{"formula": "MoMn2CaBa4O12", "sg": "R3m, #160", "xc": "r2SCAN+U", "maximum on-site magnetic moment [μB]": 2.54, "magnetization [T]": 0.00, "energy of the lowest non-ferromagnetic order relative to the ferromagnetic state [meV per magnetic atom]": -13}
{"formula": "GaTaRh2", "sg": "Fm-3m, #225", "xc": "r2SCAN", "remark": "the magnetic order is undecided", "maximum on-site magnetic moment [μB]": 0.24, "magnetization [T]": 0.12, "Fermi-level spin polarization magnitude [%]": 10, "energy of the lowest non-ferromagnetic order relative to the ferromagnetic state [meV per magnetic atom]": 2}
{"formula": "Mn3PaO6", "sg": "P1", "xc": "r2SCAN", "remark": "the magnetic order is undecided", "maximum on-site magnetic moment [μB]": 4.14, "magnetization [T]": 0.57}
{"formula": "V3Ga2O8", "sg": "C2/c, #15", "xc": "r2SCAN+U", "remark": "the magnetic order is undecided", "maximum on-site magnetic moment [μB]": 1.48, "magnetization [T]": 0.08, "energy of the lowest non-ferromagnetic order relative to the ferromagnetic state [meV per magnetic atom]": -22}
{"formula": "MnScSi", "sg": "P-62m, #189", "xc": "r2SCAN", "maximum on-site magnetic moment [μB]": 3.39, "magnetization [T]": 0.00, "Fermi-level spin polarization magnitude [%]": 0.00, "energy of the lowest non-ferromagnetic order relative to the ferromagnetic state [meV per magnetic atom]": -72}
{"formula": "ZnY2Te", "sg": "Cmcm, #63", "xc": "r2SCAN", "remark": "the magnetic order is undecided", "maximum on-site magnetic moment [μB]": 0.10, "magnetization [T]": 0.05, "Fermi-level spin polarization magnitude [%]": 15, "energy of the lowest non-ferromagnetic order relative to the ferromagnetic state [meV per magnetic atom]": 2}
{"formula": "OsLa6O12", "sg": "R-3, #148", "xc": "r2SCAN", "remark": "the magnetic order is undecided", "maximum on-site magnetic moment [μB]": 0.90, "magnetization [T]": 0.08, "energy of the lowest non-ferromagnetic order relative to the ferromagnetic state [meV per magnetic atom]": 0.0}
{"formula": "AlNi3Li2O6", "sg": "C2, #5", "xc": "r2SCAN+U", "maximum on-site magnetic moment [μB]": 1.66, "magnetization [T]": 0.00, "energy of the lowest non-ferromagnetic order relative to the ferromagnetic state [meV per magnetic atom]": -55}
{"formula": "HfZnTe", "sg": "P4/nmm, #129", "xc": "r2SCAN", "remark": "the magnetic order is undecided", "maximum on-site magnetic moment [μB]": 0.21, "magnetization [T]": 0.08, "Fermi-level spin polarization magnitude [%]": 21, "energy of the lowest non-ferromagnetic order relative to the ferromagnetic state [meV per magnetic atom]": 0.9}
{"formula": "Fe7GaAl4", "sg": "P-3m1", "xc": "r2SCAN", "maximum on-site magnetic moment [μB]": 2.63, "magnetization [T]": 1.29, "Fermi-level spin polarization magnitude [%]": 52, "energy of the lowest non-ferromagnetic order relative to the ferromagnetic state [meV per magnetic atom]": 23}
{"formula": "Al4Co2Mn", "sg": "P4/mmm, #123", "xc": "r2SCAN", "maximum on-site magnetic moment [μB]": 3.06, "magnetization [T]": 0.34, "Fermi-level spin polarization magnitude [%]": 6, "energy of the lowest non-ferromagnetic order relative to the ferromagnetic state [meV per magnetic atom]": 6}
{"formula": "AgCoF5", "sg": "C2/c", "xc": "r2SCAN+U", "maximum on-site magnetic moment [μB]": 3.05, "magnetization [T]": 0.00, "energy of the lowest non-ferromagnetic order relative to the ferromagnetic state [meV per magnetic atom]": -120}
{"formula": "V15ScO24", "sg": "P1, #1", "xc": "r2SCAN+U", "maximum on-site magnetic moment [μB]": 1.50, "magnetization [T]": 0.00, "energy of the lowest non-ferromagnetic order relative to the ferromagnetic state [meV per magnetic atom]": -12}
{"formula": "Cr3AlMn2Se8", "sg": "R-3m, #166", "xc": "r2SCAN", "maximum on-site magnetic moment [μB]": 4.24, "magnetization [T]": 0.73, "energy of the lowest non-ferromagnetic order relative to the ferromagnetic state [meV per magnetic atom]": 3}
{"formula": "Ce4C2Cl5", "sg": "Immm, #71", "xc": "r2SCAN", "remark": "the magnetic order is undecided", "maximum on-site magnetic moment [μB]": 0.98, "magnetization [T]": 0.02, "Fermi-level spin polarization magnitude [%]": 29, "energy of the lowest non-ferromagnetic order relative to the ferromagnetic state [meV per magnetic atom]": -4}
{"formula": "Fe2ThSiC", "sg": "Cmcm, #63", "xc": "r2SCAN", "maximum on-site magnetic moment [μB]": 2.26, "magnetization [T]": 0.00, "Fermi-level spin polarization magnitude [%]": 0.00, "energy of the lowest non-ferromagnetic order relative to the ferromagnetic state [meV per magnetic atom]": -151}
{"formula": "Ni2Co3Y", "sg": "P6/mmm, #191", "xc": "r2SCAN", "maximum on-site magnetic moment [μB]": 1.87, "magnetization [T]": 0.82, "Fermi-level spin polarization magnitude [%]": 68, "energy of the lowest non-ferromagnetic order relative to the ferromagnetic state [meV per magnetic atom]": 26}
{"formula": "gadolinium ferrite perovskite", "xc": "r2SCAN+U", "remark": "the magnetic order is undecided", "maximum on-site magnetic moment [μB]": 6.85, "magnetization [T]": 0.00, "energy of the lowest non-ferromagnetic order relative to the ferromagnetic state [meV per magnetic atom]": -113, "experiment": "saturation magnetisation = 0.0094 T (orthoferrite, weak net moment)"}
{"formula": "VYbO3", "sg": "P-1, #2", "xc": "r2SCAN+U", "maximum on-site magnetic moment [μB]": 1.41, "magnetization [T]": 0.21, "Fermi-level spin polarization magnitude [%]": 100, "experiment": "VYbO3 (distorted perovskite, Pnma): ordered moment = 1.2 μB (for V, 4.2 K, neutron diffraction)"}
{"formula": "PtK2As", "sg": "Cmcm, #63", "xc": "r2SCAN", "maximum on-site magnetic moment [μB]": 0.15, "magnetization [T]": 0.05, "Fermi-level spin polarization magnitude [%]": 42}
{"formula": "Co3ZnN", "sg": "Pm-3m", "xc": "r2SCAN", "maximum on-site magnetic moment [μB]": 1.18, "magnetization [T]": 0.81, "Fermi-level spin polarization magnitude [%]": 35, "energy of the lowest non-ferromagnetic order relative to the ferromagnetic state [meV per magnetic atom]": 42}
{"formula": "sekaninaite (Al4Fe2Si5O18)", "xc": "r2SCAN+U", "remark": "the magnetic order is undecided", "maximum on-site magnetic moment [μB]": 3.52, "magnetization [T]": 0.00, "energy of the lowest non-ferromagnetic order relative to the ferromagnetic state [meV per magnetic atom]": -1}
{"formula": "Y2CH", "sg": "P3m1", "xc": "r2SCAN", "maximum on-site magnetic moment [μB]": 0.07, "magnetization [T]": 0.00, "Fermi-level spin polarization magnitude [%]": 0.00, "energy of the lowest non-ferromagnetic order relative to the ferromagnetic state [meV per magnetic atom]": -68}
{"formula": "Mn5SiB2", "sg": "I4/mcm, #140", "xc": "r2SCAN", "maximum on-site magnetic moment [μB]": 2.39, "magnetization [T]": 1.39, "Fermi-level spin polarization magnitude [%]": 45, "energy of the lowest non-ferromagnetic order relative to the ferromagnetic state [meV per magnetic atom]": 56, "experiment": "saturation moment per atom = 0.7664 μB (polycrystal, 5 K, SQUID magnetometry)"}
{"formula": "rutile vanadium(IV) oxide", "xc": "r2SCAN", "maximum on-site magnetic moment [μB]": 0.89, "magnetization [T]": 0.40, "Fermi-level spin polarization magnitude [%]": 100, "energy of the lowest non-ferromagnetic order relative to the ferromagnetic state [meV per magnetic atom]": 20}
{"formula": "SnMgGd", "sg": "I4/mmm, #139", "xc": "r2SCAN", "maximum on-site magnetic moment [μB]": 7.21, "magnetization [T]": 0.00, "Fermi-level spin polarization magnitude [%]": 0.00, "energy of the lowest non-ferromagnetic order relative to the ferromagnetic state [meV per magnetic atom]": -25}
{"formula": "Al4Fe3Mn", "sg": "I4/mmm, #139", "xc": "r2SCAN", "maximum on-site magnetic moment [μB]": 3.19, "magnetization [T]": 0.65, "Fermi-level spin polarization magnitude [%]": 30, "energy of the lowest non-ferromagnetic order relative to the ferromagnetic state [meV per magnetic atom]": -90}
{"formula": "Na2O2Br", "sg": "C2/c, #15", "xc": "r2SCAN+rVV10", "remark": "the magnetic order is undecided", "maximum on-site magnetic moment [μB]": 0.32, "magnetization [T]": 0.13, "energy of the lowest non-ferromagnetic order relative to the ferromagnetic state [meV per magnetic atom]": 0.0}
{"formula": "MnTe", "sg": "F-43m", "xc": "r2SCAN", "maximum on-site magnetic moment [μB]": 4.36, "magnetization [T]": 0.00, "energy of the lowest non-ferromagnetic order relative to the ferromagnetic state [meV per magnetic atom]": -100, "experiment": "MnTe (P63/mmc): ordered moment = 4.62 μB (single crystal, for Mn, 2 K, single-crystal neutron diffraction)"}
{"formula": "Ni2Y2Se", "sg": "R-3m, #166", "xc": "r2SCAN", "remark": "the magnetic order is undecided", "maximum on-site magnetic moment [μB]": 0.40, "magnetization [T]": 0.00, "Fermi-level spin polarization magnitude [%]": 0.00, "energy of the lowest non-ferromagnetic order relative to the ferromagnetic state [meV per magnetic atom]": -1}
{"formula": "Ra2IrO5", "sg": "Pnma", "xc": "r2SCAN", "maximum on-site magnetic moment [μB]": 1.01, "magnetization [T]": 0.00, "energy of the lowest non-ferromagnetic order relative to the ferromagnetic state [meV per magnetic atom]": -63}
{"formula": "Co4Tc3Ge", "sg": "I4/mmm, #139", "xc": "r2SCAN", "maximum on-site magnetic moment [μB]": 1.64, "magnetization [T]": 0.00, "Fermi-level spin polarization magnitude [%]": 0.00, "energy of the lowest non-ferromagnetic order relative to the ferromagnetic state [meV per magnetic atom]": -21}